Calculated properties

formula, symmetry, case, measured, functional, ΔH_f [eV per atom]
intermetallic HfPdZn, Pnma, NSP calculation, -, DFT-r2SCAN, -0.54
rock-salt CsF, Fm-3m, -, formation enthalpy = -550 kJ/mol, r²SCAN+rVV10, -2.92
hafnium titanate, P-1, -, "HfTiO4 (orthorhombic alpha-PbO2 type, disordered, Pbcn): formation enthalpy = -2034 kJ/mol (powder, 298 K, oxide-melt solution calorimetry with tabulated oxide enthalpies)", r²SCAN+U, -3.58
palladium telluride (Pd2Te3), R-3m, -, -, optB86b-vdW, -0.32
calcium zinc antimonide (CaZn2Sb2), P-3m1, -, -, DFT-r2SCAN, -0.57
Mg3O4H2, P-3m1, -, -, r²SCAN+rVV10, -2.39
silver cadmium aluminum telluride (AgCdAlTe3), C2221, -, -, r²SCAN+rVV10, -0.43
CuAlGeTe4, I-4, -, -, r²SCANh, -0.31
Mo2PuSi2C, P4/mmm, -, -, DFT-r2SCAN, -0.46
lanthanum niobium silicide (LaNbSi3), P63/mmc, -, -, DFT-r2SCAN, -0.68
Rb2TeSe2, Cmc21, -, -, r²SCAN+rVV10, -0.99
intermetallic YNiSn, P-62m, -, -, DFT-r2SCAN, -0.68
intermetallic TiCuSn, P63mc, -, -, DFT-r2SCAN, -0.24
potassium copper hafnium sulfide (KCuHfS3), Cmcm, -, -, DFT-r2SCAN, -1.48
titanium niobium carbide (Ti2NbC), C2/m, -, -, DFT-r2SCAN, -0.48
CuGeON, Pmc21, -, -, DFT-r2SCAN, -0.63